Simulation summary

With LDA, we obtain for AuIr3 (I4/mmm, #139) (cell parameters taken from Ir3Rh) a density of states within about 0.2 eV of the Fermi level of 1.017 states/eV per atom.

Calculations on MoAs2 (C2/m, #12) (+3.6% biaxial strain in (001), no Poisson relaxation) with r2SCAN yield a density of states within about 0.2 eV of the Fermi level of 0.436 states/eV per atom, an energy relative to the unstrained cell of 41.58 meV/atom and a mean in-plane stress, positive in tension of 9.928 GPa.

With HSE06, we obtain for NbKS3 (Pm-3m, #221) a density of states within about 0.2 eV of the Fermi level of 0.235 states/eV per atom.

With PBEsol, we obtain for Al2PtNi (P4/mmm, #123) (cell parameters taken from RhPtAl2) a density of states within about 0.2 eV of the Fermi level of 0.471 states/eV per atom, a mean Fermi velocity of 6.063 10⁵ m/s and a largest spin moment on one atom of 0.000 μB.

With WC, we obtain for Ta4N5 (I4/m) (-3% biaxial strain in the (100) plane) a density of states within about 0.2 eV of the Fermi level of 0.184 states/eV per atom.

Calculations on Cu4Sr2Ba (Immm, #71) (cell parameters taken from BaSr2Ag4) with PBEsol yield a density of states within about 0.2 eV of the Fermi level of 0.535 states/eV per atom.

Calculations on WVZr (Imma, #74) (uniaxially strained by +2.4% along [001]) with LDA yield a density of states within about 0.2 eV of the Fermi level of 1.212 states/eV per atom.

With LDA, we obtain for CdRh3La2 (R-3m, #166) (cell parameters taken from La2Rh3Zn) a density of states within about 0.2 eV of the Fermi level of 0.506 states/eV per atom.

With PBEsol, we obtain for Zr3ReAl3Si2 (P-62m) (+1% uniaxial strain along [0001]) a density of states within about 0.2 eV of the Fermi level of 0.553 states/eV per atom, an energy relative to the unstrained cell of 0.901 meV/atom and a uniaxial stress, positive in tension of 1.796 GPa.

With PBEsol, we obtain for Ag3PtSc4 (P4/mmm, #123) a density of states within about 0.2 eV of the Fermi level of 0.813 states/eV per atom, a shear modulus (Hill average) of 34.40 GPa, a Young's modulus (Hill average) of 92.90 GPa, an elastic constant C11 of 133.8 GPa, an elastic constant C12 of 91.87 GPa and an elastic constant C13 of 88.75 GPa.

Calculations on CoW5Nb4 (P4/mmm, #123) with r2SCAN yield a density of states within about 0.2 eV of the Fermi level of 0.514 states/eV per atom, a spin polarisation near the Fermi level of 8.83 % and a largest spin moment on one atom of 1.778 μB.

Calculations on Ga2In2STe5 (Cm, #8) ((100) biaxial strain, ε = +4.5%) with PBEsol yield a density of states within about 0.2 eV of the Fermi level of 0.072 states/eV per atom, an energy relative to the unstrained cell of 21.20 meV/atom and a mean in-plane stress, positive in tension of 2.252 GPa.

With r2SCAN, we obtain for Ba2AgAuIn (Imm2) (-1.2% uniaxial strain along [010]) a density of states within about 0.2 eV of the Fermi level of 0.652 states/eV per atom, an energy relative to the unstrained cell of 0.502 meV/atom and a uniaxial stress, positive in tension of -0.411 GPa.

With PBEsol, we obtain for InYGa (P-62m) a density of states within about 0.2 eV of the Fermi level of 0.658 states/eV per atom.

Calculations on CdAuBaGe2 (I-4m2, #119) with TM yield a density of states within about 0.2 eV of the Fermi level of 0.272 states/eV per atom.

Calculations on TiMn2Fe5 (I4/mmm) with r2SCAN (remark: doubtful: it relaxed to a cell whose proportions differ from the given one's by over 8%) yield a density of states within about 0.2 eV of the Fermi level of 0.764 states/eV per atom, a spin polarisation near the Fermi level of -47.39 %, a largest spin moment on one atom of 3.606 μB and an orbital moment of the most magnetic element of 0.048 μB.

Calculations on LaCuSi (P4/nmm) with AM05+U+SOC yield a density of states within about 0.2 eV of the Fermi level of 0.646 states/eV per atom.

Calculations on SnHgPb2Te4 (P2/m, #10) with WC yield a density of states within about 0.2 eV of the Fermi level of 0.202 states/eV per atom.

Experimentally, Pt3Fe (Pm-3m) at ambient pressure has an ordered moment of 3.3 μB (for Fe, neutron diffraction). With LDA, we obtain for L12 Pt3Fe (Pm-3m, #221) (at a pressure of 10 GPa) (remark: not the ground state) a density of states within about 0.2 eV of the Fermi level of 1.334 states/eV per atom, a mean Fermi velocity of 2.959 10⁵ m/s, a spin polarisation near the Fermi level of -41.70 % and a largest spin moment on one atom of 3.024 μB.

Calculations on PtSn2Te6 (P-3m1, #164) (-3.6% biaxial strain in (10-10), no Poisson relaxation) with rev-vdW-DF2 yield a density of states within about 0.2 eV of the Fermi level of 0.517 states/eV per atom and a mean in-plane stress, positive in tension of -5.389 GPa.

Calculations on Sn2Tl4FeSc2 (I4/mmm, #139) (cell parameters taken from Sc2FeAl4Sn2) with HSE06 yield a density of states within about 0.2 eV of the Fermi level of 0.287 states/eV per atom.

With BEEF-vdW, we obtain for RuCu3Ti2 (Cmmm, #65) a density of states within about 0.2 eV of the Fermi level of 0.968 states/eV per atom.

With SOGGA, we obtain for ZnNiFe2P (P4/mmm, #123) (remark: not the ground state) a density of states within about 0.2 eV of the Fermi level of 0.811 states/eV per atom, a spin polarisation near the Fermi level of -51.23 %, a shear modulus (Hill average) of 33.08 GPa, a Young's modulus (Hill average) of 91.54 GPa, an elastic constant C11 of 335.6 GPa and an elastic constant C12 of 14.67 GPa.

Calculations on PdTaF6 (Fm-3m) (at 4 GPa) with PBEsol (remark: doubtful: the average over energy may be far from the value at the Fermi level itself, and can even change the other way) yield a density of states within about 0.2 eV of the Fermi level of 0.912 states/eV per atom.

With LDA, we obtain for CrRh4RuAl2 (P4/mmm) a density of states within about 0.2 eV of the Fermi level of 0.884 states/eV per atom, a spin polarisation near the Fermi level of 5.81 % and a largest spin moment on one atom of 1.750 μB.

Calculations on Pd6SiC2 (P-6, #174) (cell parameters taken from Ti6SiC2) with LDA yield a density of states within about 0.2 eV of the Fermi level of 0.277 states/eV per atom.

Calculations on Mg3Co2 (P-3m1, #164) with HSE06 yield a density of states within about 0.2 eV of the Fermi level of 0.344 states/eV per atom, a spin polarisation near the Fermi level of -5.67 % and a largest spin moment on one atom of 1.792 μB.

With PBEsol, we obtain for InLi2Ce (P4/mmm, #123) (+4.5% [001]/[100] shear strain) a density of states within about 0.2 eV of the Fermi level of 1.514 states/eV per atom, a mean Fermi velocity of 2.062 10⁵ m/s, an energy relative to the unstrained cell of 4.186 meV/atom and a shear stress of 1.455 GPa.

With WC, we obtain for Ru2Mo (C2/m, #12) a density of states within about 0.2 eV of the Fermi level of 0.840 states/eV per atom.

Calculations on Ti4AuC2As (P-6m2) (+1.5% uniaxial strain along [11-20]) with r2SCAN yield a density of states within about 0.2 eV of the Fermi level of 0.676 states/eV per atom, an energy relative to the unstrained cell of 1.628 meV/atom and a uniaxial stress, positive in tension of 2.615 GPa.

With LDA (VWN), we obtain for Ni3B2 (P4/mbm, #127) (at a pressure of 6 GPa) a density of states within about 0.2 eV of the Fermi level of 0.632 states/eV per atom.

Calculations on Sn3Co2 (P63/mmc, #194) with r2SCAN yield a density of states within about 0.2 eV of the Fermi level of 0.691 states/eV per atom.